Computed values

CSi7 in Amm2, +2.4% biaxial strain in the (100) plane by MACE-MPA-0 (machine-learned potential) -> cell volume per atom 18 Å^3/atom
orthorhombic PtRuS4 in Cmmm, no. 65 by PBEsol -> cell volume per atom 17 Å^3/atom
orthorhombic Al2InN4Y in Pmm2, no. 25 by PET-OMat-S+D3(BJ) (machine-learned potential) -> cell volume per atom 11 Å^3/atom
ω-Ta by PBEsol -> cell volume per atom 18 Å^3/atom; vs expt.: Ta (P-421m): volume = 18.41 Å³/atom (diffraction)
tetragonal Li2NbS6Ta in P4/m, no. 83 by PBEsol -> cell volume per atom 19 Å^3/atom
rhombohedral CaIPZn in R3m, no. 160 by PW91+U -> cell volume per atom 28 Å^3/atom
cubic NbW in Pm-3m, no. 221 by LDA -> cell volume per atom 16 Å^3/atom
MoSeTe in P-6m2 by PET-MAD-S 1.6+D3(BJ) (machine-learned potential) -> cell volume per atom 23 Å^3/atom
bcc Fe in Im-3m by RPBE -> cell volume per atom 12 Å^3/atom; vs expt.: volume = 11.78 Å³/atom (diffraction)
orthorhombic Cs3NiPb4 in Cmcm, no. 63 by PBE -> cell volume per atom 41 Å^3/atom
rhombohedral In5PSb4 in R3m, no. 160, -0.75% uniaxial strain along [0001] by PET-OMAD-S (machine-learned potential) -> cell volume per atom 33 Å^3/atom
orthorhombic Cl4Se in P2_12_12_1, no. 19 by LDA -> cell volume per atom 22 Å^3/atom; vs expt.: Cl4Se (C2/c): volume = 27.18 Å³/atom (diffraction)
NbW3C4 in Imm2 by PBE -> cell volume per atom 11 Å^3/atom
tetragonal Ge2La3N3O4 in I-4m2, no. 119 by r2SCAN -> cell volume per atom 13 Å^3/atom
cubic Ca2O6SnZr in Fm-3m, no. 225 by rSCAN -> cell volume per atom 13 Å^3/atom
tetragonal CrCuFeIn in P4mm, no. 99 by PBEsol (remark: not the ground state) -> cell volume per atom 14 Å^3/atom
cubic CMn3Sn in Pm-3m, no. 221, -2.4% biaxial strain in the (111) plane by MACE-MPA-0 (machine-learned potential) -> cell volume per atom 12 Å^3/atom
cubic AuZn2 in Fm-3m, no. 225 by PBE -> cell volume per atom 19 Å^3/atom
hexagonal Ba3C in P6_3/mcm, no. 193, -1% biaxial strain in the (0001) plane by PBE -> cell volume per atom 47 Å^3/atom
alpha-MoSi2 in I4/mmm by PBEsol -> cell volume per atom 13 Å^3/atom; vs expt.: volume = 13.42 Å³/atom (diffraction)
trigonal AgI3Na2 in P-3m1, no. 164 by SevenNet-0 (machine-learned potential) -> cell volume per atom 33 Å^3/atom
2H-WS2 in P63/mmc by GFN1-xTB (tight binding) (remark: doubtful: it relaxed to a cell whose proportions differ from the given one's by over 8%) -> cell volume per atom 17 Å^3/atom; vs expt.: volume = 17.68 Å³/atom (diffraction)
chalcopyrite AgGaS2 in I-42d, no. 122 by PET-OMAD-S (machine-learned potential) -> cell volume per atom 21 Å^3/atom; vs expt.: volume = 21.15 Å³/atom (diffraction)
MgCu2-type Ni2Sc by PET-MAD-S 1.6 (machine-learned potential) -> cell volume per atom 13 Å^3/atom; vs expt.: volume = 13.72 Å³/atom (diffraction)
monoclinic AlAs2I2V in Cm, no. 8 by PBE+D3(BJ) -> cell volume per atom 26 Å^3/atom
trigonal F6LiRb2Rh in P-3m1, no. 164 by PBEsol -> cell volume per atom 15 Å^3/atom
cubic Fe2Se4Zn in Fd-3m, no. 227, no spin by PBE -> cell volume per atom 19 Å^3/atom
monoclinic HfO4Zr in Pc, no. 7, -1% uniaxial strain along [100] by r2SCAN -> cell volume per atom 12 Å^3/atom
rock salt AlN by r2SCAN -> cell volume per atom 8 Å^3/atom; vs expt.: AlN (P63mc): volume = 10.43 Å³/atom (diffraction)
fcc Ga by rev-vdW-DF2 -> cell volume per atom 19 Å^3/atom; vs expt.: Ga (Cmcm): volume = 18.68 Å³/atom (257 K, diffraction)
monoclinic CuGaSeTe in Cc, no. 9, +2% biaxial strain in the (100) plane by PBE -> cell volume per atom 26 Å^3/atom
orthorhombic HfTa in Cmmm, no. 65 by PBE -> cell volume per atom 20 Å^3/atom